When a film of orthorhombic ZrGe2(021) on hexagonal Ti(0001) is calculated with r²SCAN+rVV10, the ideal work of separation is 3.64 J m⁻², the minimum atom–atom distance between film and substrate is 2.47 angstrom and the contact potential difference Φ(ZrGe2) − Φ(Ti) is 0.0827 eV.

When a film of hexagonal WN(0001) on tetragonal TiSb2(110), fit 2 is calculated with r²SCAN+rVV10, the ideal work of separation is 3.87 J m⁻², the minimum atom–atom distance between film and substrate is 2.72 angstrom and the contact potential difference Φ(WN) − Φ(TiSb2) is 0.596 eV.

We ran r²SCAN+rVV10 on a film of cubic TiN(100) on cubic Li2AgSb(110), fit 2 and found that its minimum atom–atom distance between film and substrate is 2.02 angstrom and its interface dipole potential is -1.07 eV.

When lanthanum oxyselenide [#164] is calculated with r²SCAN+rVV10, the mean atomic volume is 20.6 A^3/atom. In the lab, La2O2Se (P-3m1) shows a volume of 20.44 Å³/atom (diffraction).

When La3CS2 [#70] is calculated with r2SCAN, the mean atomic volume is 24.2 A^3/atom.

When a zinc-blende BeTe(110)/antifluorite Na2O(110) heterostructure is calculated with r²SCAN+rVV10 with HSE06 band edges, the hole barrier from BeTe into Na2O is 3.04 eV and the electron barrier from Na2O into BeTe is 1.83 eV.

We ran r²SCAN+rVV10 on a film of orthorhombic Pd3Te2(010) on hexagonal Hf3Al3C5(0001) and found that its ideal work of separation is 2.74 J m⁻², its minimum atom–atom distance between film and substrate is 2.27 angstrom and its contact potential difference Φ(Pd3Te2) − Φ(Hf3Al3C5) is 1.52 eV.

When a film of CsCl-type NdHg(110) on AlB2-type YSi2(10-10) is calculated with r²SCAN+rVV10, the ideal work of separation is 1.93 J m⁻², the minimum atom–atom distance between film and substrate is 2.63 angstrom and the contact potential difference Φ(NdHg) − Φ(YSi2) is -1.06 eV.

We ran r²SCAN with HSE06 band edges on the Ni2Si/InAs(100) metal-semiconductor junction (remark: this method failed a lab check: a barrier's change between two contacts on one III–V crystal; this method failed a lab check: a barrier's change between two nitrides or other such compounds on Si or Ge) and found that its n-type barrier height is -0.309 eV and its p-type barrier height is 0.558 eV.

We ran r²SCAN+rVV10 with HSE06 band edges on a tetragonal AlInP2(112) [zincblende (110)]/tetragonal SnO2(100) heterostructure and found that its hole barrier from AlInP2 into SnO2 is 2.88 eV and its electron barrier from SnO2 into AlInP2 is 2.21 eV.

We ran r²SCAN+rVV10 on a film of rhombohedral Sb(01-15) on α-Pt2Si(100) and found that its ideal work of separation is 1.42 J m⁻², its minimum atom–atom distance between film and substrate is 2.63 angstrom and its contact potential difference Φ(Sb) − Φ(Pt2Si) is -1.20 eV.

We ran HSE06 with spin–orbit coupling on the GaP0.125As0.875/AlP0.9375As0.0625 heterojunction grown on GaAs(001) and found that its electron barrier from GaP0.125As0.875 into AlP0.9375As0.0625 is -0.377 eV, its hole barrier from GaP0.125As0.875 into AlP0.9375As0.0625 is 0.847 eV, its calculated band gap of GaP0.125As0.875 is 1.40 eV and its calculated band gap of AlP0.9375As0.0625 is 1.87 eV.

We ran r²SCAN+rVV10 with HSE06 band edges on Fm-3m BaTe(100) on P-1 HfZrO4(101) [baddeleyite (-101)], fit 2 and found that its hole barrier from BaTe into HfZrO4 is 2.65 eV and its electron barrier from HfZrO4 into BaTe is -0.671 eV.

We ran r²SCAN+rVV10 on the InOCl/phosphorene vdW heterojunction and found that its binding energy per unit area is 11.5 meV/Å^2, its interlayer spacing is 3.43 angstrom and its interface dipole energy is -0.0530 eV.

We ran r²SCAN+rVV10 with HSE06 band edges on Ru(0001) on TiO2(101) (rutile structure) and found that its n-type barrier height is 0.745 eV. Experimentally, Ru on TiO2 (rutile) has a Schottky barrier for electrons of 0.1 eV (n-type, in air).

We ran r²SCAN+rVV10 on P63/mmc NiSb(10-10) on R-3c NaNO3(10-14) (remark: this method failed a lab check: work of separation) and found that its ideal work of separation is 0.233 J m⁻².

We ran r²SCAN with HSE06 band edges on Cd on BP(110) (remark: this method failed a lab check: a barrier's change between two contacts on one III–V crystal; this method failed a lab check: a barrier's change between two nitrides or other such compounds on Si or Ge) and found that its n-type barrier height is 1.30 eV and its p-type barrier height is 0.647 eV.

We ran r²SCAN+rVV10 on a film of fcc Al(110) on orthorhombic Ag2GeO3(010), fit 3 (remark: this method failed a lab check: work of separation) and found that its ideal work of separation is 2.72 J m⁻².

When a film of AlB2-type YSi2(10-11) on Ruddlesden-Popper Ca3Ti2O7(110) is calculated with r²SCAN+rVV10, the minimum atom–atom distance between film and substrate is 2.17 angstrom and the interface dipole potential is 1.02 eV.

When a film of tetragonal CuAlS2(110) on cubic C(110), fit 2 is calculated with r²SCAN+rVV10, the minimum atom–atom distance between film and substrate is 1.89 angstrom.

We ran HSE06 with spin–orbit coupling on the InP/Ga0.4375In0.5625As heterojunction grown on Ga0.4375In0.5625As(001) and found that its electron barrier from InP into Ga0.4375In0.5625As is -0.330 eV, its hole barrier from InP into Ga0.4375In0.5625As is -0.439 eV, its calculated band gap of InP is 1.37 eV and its calculated band gap of Ga0.4375In0.5625As is 0.596 eV.

When a film of cubic ZrO2(110) on cubic RbMnF3(110) is calculated with r²SCAN+rVV10, the ideal work of separation is 1.43 J m⁻², the minimum atom–atom distance between film and substrate is 1.97 angstrom and the interface dipole potential is -0.875 eV.

When a cubic SnTe(100)/orthorhombic Sr3GeO(010) heterostructure is calculated with r²SCAN+rVV10 with HSE06 band edges, the hole barrier from SnTe into Sr3GeO is -0.233 eV and the electron barrier from Sr3GeO into SnTe is -0.636 eV.

We ran r²SCAN+rVV10 on a film of orthorhombic NiGe(101) on orthorhombic Sr2PdO3(001) and found that its minimum atom–atom distance between film and substrate is 1.91 angstrom and its interface dipole potential is 2.71 eV.